Computed values

Q: What does MACE-MPA-0 (machine-learned potential) give for Rb2LiInH6 in Fm-3m?
A: The bulk modulus K is 25 GPa.

Task: estimate the vdW-DF result for Zr2IrSi2 in Immm.
Answer: theoretical VBM–CBM gap 0.00 eV

Task: estimate the HSE12s result for Co3Ga2SnGe in C2/c (spins ferromagnetic).
Answer: theoretical VBM–CBM gap 0.00 eV

Q: What does DD-PBE0 give for hexachlorobenzene (C6Cl6) ((100)-plane biaxial strain: -0.5%)?
A: The theoretical VBM–CBM gap is 6.09 eV.

Task: estimate the r²SCAN result for Ba5V4NiO15 in Cmmm.
Answer: net spin moment 0.16 Bohr magnetons per atom

Q: What does DFT-LDA give for Zr2Pt3SSe9 in Cm?
A: The electron band mass is 0.61 m0.

Q: What does DFT-LDA give for K3MnCl5 in I4/mcm (in the ferromagnetic phase) (remark: doubtful: it includes the strain energy of another functional's geometry)?
A: The E_form is -1.74 eV per atom.

Q: What does HSE give for TiMoHfO9 in P4mm (remark: doubtful: it relaxed to a cell whose proportions differ from the given one's by over 8%)?
A: The net spin moment is 0.33 Bohr magnetons per atom.

Q: What does GGA-PBEsol give for Cr2Rh3 in I4/mmm?
A: The N(E) within ~0.2 eV of EF is 1.430 states/eV per atom, the spin polarisation of the electronic states near the Fermi level is 52.94 % and the largest single-site spin moment (m_max) is 1.837 μ_B.

Task: estimate the GGA-PBEsol result for Ta5Pd2 in I4/mmm.
Answer: atomic volume 16.8 Å3/atom

Task: estimate the GGA-PBEsol result for Pt2ZnSi in P2_1/m.
Answer: atomic volume 15.4 Å3/atom

Q: What does HSE give for Ba2TiO4 in I4/mmm?
A: The density is 6.050 g/cm³, the mean NN distance is 2.202 angstrom, the unit cell dimension a is 3.993 angstrom, the cell length c is 13.31 angstrom and the mean radius of the first coordination shell around the barium site is 2.771 angstrom.
When Ba2TiO4 (P21/c) is measured, the density is 5.3 g/cm³ (pycnometric).

Task: estimate the PET-OMAD-S (machine-learned potential) result for Ge3Si6C in R3m (remark: without LO-TO splitting).
Answer: highest phonon wavenumber at q = 0 (without LO–TO splitting) 727 cm⁻¹

Task: estimate the vdW-DF-C09 result for NaCl-type SnSb.
Answer: transverse wave speed cT in a polycrystalline solid 1.993 km s⁻¹ and Debye temperature derived from elastic moduli 215.2 K
Measurements on SnSb (rhombohedral, incommensurately modulated superlattice, R-3m) find a Debye temperature of 208 K (calorimetric, specific heat).

Q: What does HSE give for hexagonal SrNiO3 in P63/mmc (at 6 GPa)?
A: The atomic volume is 11.3 Å3/atom.

Q: What does rVV10 give for VSn2S4Se2 in C2/m?
A: The average distance from the V site to its 6 nearest neighbors is 2.492 angstrom.

Q: What does revTPSS give for NbWGe2Si2 in C2/m ((001)-plane biaxial strain: +0.8%)?
A: The N(E) within ~0.2 eV of EF is 0.256 states/eV per atom.

Task: estimate the HSE result for SrLa2Te2F4 in I4/mmm (-1% uniaxial strain along [001]).
Answer: theoretical minimum direct band gap 1.374 eV

Q: What does GGA-PBEsol give for Fe in Fm-3m (noncollinear tetrahedral spin configuration)?
A: The net spin moment is 0.00 Bohr magnetons per atom.
Measurements on Fe (Im-3m) find a saturation moment per atom of 2.217 μB.

Task: estimate the BLYP result for IrYF6 in R-3.
Answer: E_form -2.87 eV per atom

Q: What does PBE0 give for brownmillerite Sr2In2O5 ((100)-plane biaxial strain: +1.6%)?
A: The theoretical VBM–CBM gap is 3.03 eV.

Q: What does evGW0@PBEsol give for BaSrSnO4 in Cmcm?
A: The theoretical minimum direct band gap is 4.777 eV.

Q: What does vdW-DF-C09 give for C2H12Ga2N2 in P2_1/c (at 8 gigapascals)?
A: The theoretical VBM–CBM gap is 4.32 eV.

Task: estimate the PBEsol+U result for BaTaO3 in Pm-3m (in the BaPuO3 lattice).
Answer: N(E) within ~0.2 eV of EF 0.325 states/eV per atom

Task: estimate the MACE-MPA-0 (machine-learned potential) result for Zr2NiSbP in P6_3/mmc ((0001)-plane biaxial strain: +3.6%).
Answer: E_strain 26.61 meV/atom and ⟨σ∥⟩ (tension positive) 5.919 GPa

Q: What does GGA-PBEsol give for Ba3Mn2S6 in I4/mmm (opposite spins on successive (110) layers)?
A: The atomic volume is 23.8 Å3/atom.

Q: What does GW (G0W0@r2SCAN) give for K2SnCl4I2 in I4/mmm (in the Rb2SnCl4I2 lattice)?
A: The strong-absorption onset (α = 10 μm⁻¹) is 4.861 eV, the power reflection coefficient at 589 nm is 7.337 %, the real refractive index (589 nm) is 1.743, the imaginary part of the refractive index at 589 nm is 0.000, the real refractive index (193 nm) is 1.899 and the imaginary part of the refractive index at 193 nm is 0.058.

Task: estimate the r²SCAN result for La2YIn3S6 in C2/m.
Answer: E_form -1.64 eV per atom

Q: What does rev-vdW-DF2 give for anorpiment (As2S3) in P-1 (at 2 gigapascals)?
A: The atomic volume is 22.1 Å3/atom.
When As2S3 (P-1) at ambient pressure is measured, the volume is 24.42 Å³/atom (diffraction).

Q: What does DFT-LDA give for HfS2 in P-3m1 (on the lattice of PtS2)?
A: The theoretical VBM–CBM gap is 0.00 eV.
In the lab, unstrained HfS2 (phase not stated) shows a band gap of 1.96 eV (single crystal, 298 K, indirect, E perpendicular to c, optical transmission).

Task: estimate the r2SCAN+D4 result for Sb2S3 in P2_1/m.
Answer: atomic volume 25.3 Å3/atom
Measurements on Sb2S3 (Pnma) find a volume of 24.30 Å³/atom (diffraction).

Q: What does AM05 give for ZrSiO4 in Cmmm?
A: The E_form is -2.95 eV per atom.
Experiment gives ZrSiO4 (phase not stated) a formation enthalpy of -484 kcal/mol (298 K).